Simulation summary

Fe<sub>3</sub>RhN in Pm-3m / PBE (remark: doubtful: the result may owe much to the strain of another method's geometry) / net magnetic moment μ 1.4 Bohr magnetons per atom; vs experiment: net moment 1.66 μB/atom (from the saturation magnetisation)
Sn<sub>4</sub>CSi<sub>3</sub> in Pmm2 / r2SCAN / calculated band gap 0.0 eV
ZrGe<sub>2</sub>SiO<sub>8</sub> in C2, -3% biaxial strain in the (001) plane / PBEsol / ΔE vs. the undeformed cell 2.806 meV per atom / average in-plane stress (tensile positive) -0.568 GPa
Hg₂Zn₂SeSTe₂ in P3m1, #156 / PBE / volume 29 Å³ per atom
SnTiSSe<sub>3</sub> in P3m1 / r²SCAN+D3(BJ) / ρ 5.161 g/cm³ / average nearest-neighbor distance 2.588 angstrom / a 3.654 angstrom / c-axis length 12.12 angstrom / average distance from the Ti site to its 6 nearest neighbors 2.574 angstrom
SnSi<sub>6</sub>Ge<sub>7</sub> in R3, -1.6% biaxial strain in the (0001) plane / PBEsol / volume 22 Å³ per atom
21R-SiC, +1.5% uniaxial strain along [0001] / EDIP (force field) / ΔE vs. the undeformed cell 2.955 meV per atom / uniaxial stress σ (positive in tension) 6.085 GPa
AgCrS<sub>2</sub> in C2/m, +1.2% biaxial strain in the (001) plane / PBEsol / highest spin magnetic moment among all atomic sites 2.602 μB / ΔE vs. the undeformed cell 2.545 meV per atom / average in-plane stress (tensile positive) 1.977 GPa; vs experiment: unstrained AgCrS2 (R3m): ordered moment 2.66 μB (for Cr, 1.5 K, neutron powder diffraction)
cubic perovskite PbTiO<sub>3</sub> / GW (G0W0@PBE) / calculated lowest direct bandgap 3.062 eV
Hf2SnSiO8 in Imm2 / MACE-MPA-0 (machine-learned potential) / volume 11 Å³ per atom
AgSe in Pnma, on the lattice of AgTe / PBE / calculated lowest direct bandgap 0.743 eV
Cu3Pt in Fm-3m / SevenNet-l3i5 (machine-learned potential) / volume 13 Å³ per atom
CaHfO<sub>2</sub>F<sub>2</sub> in R3m / PBEsol / formation energy -3.7 eV per atom
wurtzite CdS in P63mc / LDA / calculated band gap 0.9 eV; vs experiment: band gap 2.42 eV (wurtzite, at Γ)
Li<sub>2</sub>CuClBr<sub>2</sub> in P3m1 / WC / calculated lowest direct bandgap 1.689 eV
Tl2SbBi in P-4m2 / SevenNet-l3i5 (machine-learned potential) / stiffness matrix element C44 5.38 GPa / isotropic Poisson ratio (VRH) 0.423 / longitudinal wave speed c<sub>L</sub> in a polycrystal 2.041 km s⁻¹ / transverse acoustic velocity v<sub>T</sub> in polycrystalline form 0.747 km s⁻¹ / Debye temperature derived from elastic moduli 72.88 K